Simulation summary

When ordered Sr₀.₅Ca₀.₅Cd₂Bi₂ (P2/m) (-1.5% biaxial strain parallel to (001)) is calculated with PBEsol, the a-axis lattice constant is 7.602 Å, the b is 4.733 Å, the c is 8.379 Å, the theoretical density is 7.784 g/cm3, the ⟨d_NN⟩ is 3.010 Å and the minimum first-shell distance around Bi is 2.929 Å.
When BiTeCl (P6₃mc) is calculated with PBE+D3(BJ), the a-axis lattice constant is 4.245 Å, the c is 12.45 Å, the theoretical density is 6.362 g/cm3 and the ⟨d_NN⟩ is 2.990 Å. As measured, it has a = 4.245, c = 12.399 Å (hexagonal layered low-pressure phase, single crystal, single-crystal XRD).
When L10 NiFe (P4/mmm) is calculated with PBE, the a-axis lattice constant is 2.517 Å, the c is 3.585 Å, the theoretical density is 8.371 g/cm3, the ⟨d_NN⟩ is 2.517 Å, the minimum first-shell distance around Fe is 2.517 Å and the largest Fe–ligand distance in the first coordination shell is 2.526 Å. Measurements on it find a = 2.533, c = 3.582 Å (diffraction). Measurements on NiFe (tetrataenite, P4/mmm) find a density of 8.275 g/cm³ (calculated from cell).
When orthorhombic perovskite NaZnF₃ (+3% biaxial strain parallel to (001)) is calculated with r²SCAN, the a-axis lattice constant is 5.761 Å, the b is 7.937 Å, the c is 5.192 Å, the theoretical density is 4.067 g/cm3, the ⟨d_NN⟩ is 2.081 Å and the minimum first-shell distance around Na is 2.263 Å. As measured, NaZnF3 (Pnma) has a = 5.579, b = 7.765, c = 5.409 Å (293 K, diffraction, on the paper's own axes).
When Fe₂CoPd (Pmmm) (-1% biaxial strain parallel to (010)) is calculated with PBEsol, the a-axis lattice constant is 2.686 Å, the b is 5.751 Å, the c is 9.402 Å, the theoretical density is 9.502 g/cm3, the ⟨d_NN⟩ is 2.442 Å and the minimum first-shell distance around Co is 2.444 Å.
When HfO2 (P42/nmc) (+1.5% biaxial strain in the (001) plane) is calculated with LDA, the a-axis lattice constant is 3.580 Å, the c is 5.045 Å, the theoretical density is 10.81 g/cm3, the ⟨d_NN⟩ is 2.065 Å, the minimum first-shell distance around O is 2.065 Å and the largest O–ligand distance in the first coordination shell is 2.574 Å. In the lab, unstrained HfO2 (phase not stated) shows a density of 10 g/cm³.
We ran r²SCAN on Mg2TlIn (F-43m) and found that its a-axis lattice constant is 7.351 Å, its theoretical density is 6.150 g/cm3 and its ⟨d_NN⟩ is 3.183 Å.
When Bi₂TiAlO₆ (Amm2) (-2% uniaxial deformation along [010]) is calculated with PBEsol, the a-axis lattice constant is 7.774 Å, the b is 5.369 Å, the c is 5.619 Å, the theoretical density is 8.338 g/cm3, the ⟨d_NN⟩ is 1.959 Å and the minimum first-shell distance around O is 1.868 Å.
We ran PBEsol on TaNb5AsP5 (Cm) (+2.25% biaxial strain in the (010) plane) and found that its a-axis lattice constant is 12.10 Å, its b is 3.268 Å, its c is 10.26 Å, its theoretical density is 7.471 g/cm3, its ⟨d_NN⟩ is 2.541 Å and its minimum first-shell distance around Nb is 2.528 Å.
When Er₂Ni₄GaSi₃ (P4mm) is calculated with PBE, the a-axis lattice constant is 3.964 Å and the c is 9.624 Å.
When Na₃Co₂O₄ (Cmcm) is calculated with PBE+U, the a-axis lattice constant is 5.691 Å, the b is 8.127 Å and the c is 10.38 Å.
We ran PBEsol on gupeiite (Fe₃Si) and found that its a-axis lattice constant is 5.532 Å, its theoretical density is 7.674 g/cm3 and its ⟨d_NN⟩ is 2.396 Å. In the lab, it shows a = 5.653 Å (D0_3) and a density of 7.191 g/cm³ (single crystal, 293 K).
We ran rev-vdW-DF2 on Ge₃Bi₂Te₆ (R3m) (-0.8% biaxial strain parallel to (0001)) and found that its a-axis lattice constant is 4.243 Å, its c is 64.48 Å, its theoretical density is 6.943 g/cm3, its ⟨d_NN⟩ is 2.955 Å, its minimum first-shell distance around Te is 2.830 Å and its largest Te–ligand distance in the first coordination shell is 3.267 Å. Experiment gives unstrained Ge3Bi2Te6 (R3m) a density of 7.15 g/cm³ (directly measured density). Experiment gives unstrained Ge3Bi2Te6 (R3m) a = 4.21, c = 61 Å (diffraction).
When rock-salt LiBr (Fm-3m) (at 3 GPa) is calculated with r²SCAN, the a-axis lattice constant is 5.306 Å, the theoretical density is 3.862 g/cm3, the ⟨d_NN⟩ is 2.653 Å, the minimum first-shell distance around Li is 2.653 Å, the largest Li–ligand distance in the first coordination shell is 2.653 Å and the volumetric change is -8.085 %. Measurements on LiBr (Fm-3m) at ambient pressure find a density of 3464 kg/m³, or 3.464 g/cm³ (298 K). Measurements on LiBr (NaCl structure, Fm-3m) at ambient pressure find a = 5.49 Å (x-ray diffraction).
We ran PBEsol on IrCu₂ (I4/mmm) (-1.5% biaxial strain parallel to (110)) and found that its a-axis lattice constant is 2.637 Å, its c is 10.53 Å, its theoretical density is 14.49 g/cm3, its ⟨d_NN⟩ is 2.504 Å, its minimum first-shell distance around Cu is 2.468 Å and its largest Cu–ligand distance in the first coordination shell is 2.637 Å.
When SrZn2As2 (P-3m1) is calculated with PBE, the a-axis lattice constant is 4.263 Å, the c is 7.318 Å, the theoretical density is 5.309 g/cm3 and the ⟨d_NN⟩ is 2.686 Å. In experiments on SrZn2As2 (P-3m1), a = 4.223, c = 7.268 Å (powder X-ray diffraction).
We ran PBEsol on Sc4InN5 (I4/mmm) and found that its a-axis lattice constant is 3.185 Å, its c is 22.66 Å, its theoretical density is 5.270 g/cm3 and its ⟨d_NN⟩ is 2.222 Å.
When diamond cubic Sn is calculated with PBEsol, the a-axis lattice constant is 6.523 Å, the theoretical density is 5.683 g/cm3, the ⟨d_NN⟩ is 2.824 Å, the minimum first-shell distance around Sn is 2.824 Å and the largest Sn–ligand distance in the first coordination shell is 2.824 Å. When it is measured, a = 6.47 Å (alpha, 286 K) and the density is 5.765 g/cm³ (gray tin).
When B2 NiAl (Pm3̄m) (at 2.5 GPa) is calculated with r²SCAN, the a-axis lattice constant is 2.849 Å, the theoretical density is 6.155 g/cm3, the ⟨d_NN⟩ is 2.467 Å, the minimum first-shell distance around Ni is 2.467 Å, the largest Ni–ligand distance in the first coordination shell is 2.467 Å and the volumetric change is -1.363 %. Experiment gives NiAl (B2 (CsCl type), Pm-3m) at ambient pressure a = 2.887 Å (stoichiometric). Experiment gives NiAl (Pm-3m) at ambient pressure a density of 5.9 g/cm³ (298 K).
We ran PBEsol on IrRh₂Co₃ (Cm) and found that its a-axis lattice constant is 9.394 Å, its b is 2.628 Å, its c is 6.130 Å, its theoretical density is 13.05 g/cm3, its ⟨d_NN⟩ is 2.524 Å and its lattice angle β of the conventional cell is 104.9 degrees.
When In₂GaP₃ (Imm2) is calculated with PBEsol, the a-axis lattice constant is 4.041 Å, the b is 12.15 Å, the c is 5.745 Å, the theoretical density is 4.619 g/cm3 and the ⟨d_NN⟩ is 2.420 Å.
We ran PBEsol on ordered Sr₀.₅Ca₀.₅SnO₃ (Fm3̄m) and found that its a-axis lattice constant is 8.088 Å, its theoretical density is 5.789 g/cm3 and its ⟨d_NN⟩ is 2.189 Å.
When CdZn5S3Se3 (Cm) is calculated with PBEsol, the a-axis lattice constant is 14.62 Å, the b is 3.930 Å, the c is 9.409 Å, the theoretical density is 4.927 g/cm3, the ⟨d_NN⟩ is 2.367 Å and the lattice angle β of the conventional cell is 105.6 degrees.
We ran PBE on Li₅TaO₅ (C2/m) (-0.75% uniaxial deformation along [100]) and found that its a-axis lattice constant is 9.746 Å, its b is 4.027 Å, its c is 5.844 Å, its theoretical density is 4.516 g/cm3, its ⟨d_NN⟩ is 1.971 Å and its minimum first-shell distance around O is 1.939 Å.
When Nb4S3Se5 (P3m1) (-1.5% biaxial strain in the (0001) plane) is calculated with PBE+D3(BJ), the a-axis lattice constant is 3.327 Å, the c is 24.07 Å, the theoretical density is 6.210 g/cm3, the ⟨d_NN⟩ is 2.518 Å, the minimum first-shell distance around Nb is 2.454 Å and the largest Nb–ligand distance in the first coordination shell is 2.592 Å.
When Ge₂Si₅C₅ (P3m1) (at 0.5 GPa) is calculated with r2SCAN+rVV10, the a-axis lattice constant is 2.964 Å, the c is 19.56 Å, the theoretical density is 3.857 g/cm3, the ⟨d_NN⟩ is 1.909 Å, the minimum first-shell distance around C is 1.784 Å and the largest C–ligand distance in the first coordination shell is 2.061 Å.
We ran PBE on Cu3Al3N2F6 (P-4m2) (at 4 GPa) and found that its a-axis lattice constant is 3.906 Å, its c is 9.576 Å, its theoretical density is 4.700 g/cm3, its ⟨d_NN⟩ is 1.948 Å, its minimum first-shell distance around Cu is 2.112 Å and its largest Cu–ligand distance in the first coordination shell is 2.184 Å.
We ran PBE on M'-YTaO4 (P2/c) and found that its a-axis lattice constant is 5.145 Å, its b is 5.536 Å, its c is 5.333 Å, its theoretical density is 7.347 g/cm3, its ⟨d_NN⟩ is 1.987 Å and its lattice angle β of the conventional cell is 96.45 degrees. In the lab, it shows a = 5.11, c = 5.292 Å (XRD, on the paper's own axes). In the lab, YTaO4 (M' monoclinic, P2/c) shows a density of 7.55 g/cm³ (lightly doped phosphor).
We ran PBEsol on GaAlBN₃ (P3m1) and found that its a-axis lattice constant is 2.964 Å, its c is 7.303 Å, its theoretical density is 4.470 g/cm3, its ⟨d_NN⟩ is 1.733 Å, its minimum first-shell distance around N is 1.513 Å and its largest N–ligand distance in the first coordination shell is 1.933 Å.
We ran PBEsol on Mn₂AuZn (P4/mmm) and found that its a-axis lattice constant is 3.194 Å, its c is 5.689 Å, its theoretical density is 10.65 g/cm3 and its ⟨d_NN⟩ is 2.657 Å.
When rock salt SrTe (Fm3̄m) (-1% uniaxial deformation along [111]) is calculated with PBE, the a-axis lattice constant is 6.715 Å, the theoretical density is 4.722 g/cm3, the ⟨d_NN⟩ is 3.357 Å, the minimum first-shell distance around Sr is 3.357 Å, the largest Sr–ligand distance in the first coordination shell is 3.357 Å and the average strain perpendicular to the loading direction is 0.307 %. In the lab, unstrained SrTe (Fm-3m) shows a = 6.659 Å (powder, X-ray diffraction). In the lab, unstrained SrTe (rock-salt, Fm-3m) shows a density of 4.83 g/cm³.
When ordered In₀.₂Al₀.₈P₀.₅Sb₀.₅ (Cm) (+1.5% uniaxial deformation along [010]) is calculated with r²SCAN, the a-axis lattice constant is 21.72 Å, the b is 4.223 Å, the c is 11.67 Å, the theoretical density is 3.897 g/cm3, the ⟨d_NN⟩ is 2.474 Å and the minimum first-shell distance around In is 2.566 Å.